DFT results

We ran PBEsol on Ca4AsSbO (I4mm) and found that its average volume per atom is 24 A^3/atom.

We ran PBEsol on a (001) slab of S phase (MgCuAl2) (3.6 Å thick layer) and found that its surface energy is 1.6 J m-2.

In the lab, the (110) surface of TiO2 (P42/mnm) shows an ionisation energy of 8.2 eV ((110) face). We ran PBEsol on a (110) slab of rutile (TiO2) (6.4 Å thick layer) and found that its ionisation energy is 7.5 eV.

When a (10-10)-oriented wurtzite AlN surface (10.8 Å thick layer) is calculated with r2SCAN, the ⟨dNN⟩ is 1.834 Å, the geometric slab thickness excluding atomic radii is 8.866 Å and the minimum atomic pair distance r_min is 1.761 Å.

We ran rSCAN on tetragonal HfTi2N3 (I4/mmm, #139) and found that its density of electronic states g(E) within roughly 0.4 eV on either side of the Fermi level is 0.379 states/eV per atom.

When monoclinic Hf2GeSiO8 (C2/m, #12) is calculated with PBE, the direction-averaged hole mass mh (harmonic mean) is 1.787 m_e.

In experiments on MgZn2O3 (alloy, P63mc), the band gap is 3.99 eV (film, optical transmission). When the V_Zn^× defect (site 1 of 3) in orthorhombic MgZn2O3 (Pmm2, #25) (24-atom supercell) is calculated with LAK, the computed largest eigenvalue gap in the neighborhood of the Fermi level is 1.968 eV and the computed highest occupied to lowest unoccupied eigenvalue gap is 0.000 eV.

We ran PBE0@PBE on a (11-20)-oriented rhombohedral CaCN2 surface (R-3m, #166) (3.7 Å thick layer) and found that its ionisation energy is 6.5 eV.

We ran PBEsol on Sb substituting for Se in marcasite-type FeSe2 (Pnnm) (1 in 16) (remark: doubtful: the moment doesn't fit the electron count, so bands are partly filled on this k-mesh) and found that its net spin magnetic moment per cell is 0.539 μ_B and its largest atomic spin magnetic moment is 0.107 μ_B.

Measurements on bulk ZnO (P63mc) find a band gap of 3.2 eV (300 K). We ran HSE06@PBE on a (11-20)-oriented wurtzite ZnO surface (P6_3mc, #186) (8.2 Å thick layer) and found that its computed minimum direct band gap is 2.961 eV.

When the (001) surface of Ge2Si3 (C2/m) (5.3 Å film, hydrogen-capped) is calculated with PBE0@PBE, the ionisation energy is 6.0 eV.

When a (110)-oriented orthorhombic In3PAs2 surface (C222_1, #20) (5.7 Å thick layer) is calculated with SevenNet-0 (machine-learned potential), the surface energy is 0.5 J m-2.